| formula | space group | theory | computed smallest direct gap [eV] | experiment |
|---|---|---|---|---|
| KLuTe₂ | No. 194 | r2SCAN+SOC | 2.313 | - |
| PbSnO₃ | No. 148 | WC | 3.006 | PbSnO3 (Fd-3m): band gap 2.8 eV (powder, UV-vis diffuse reflectance) |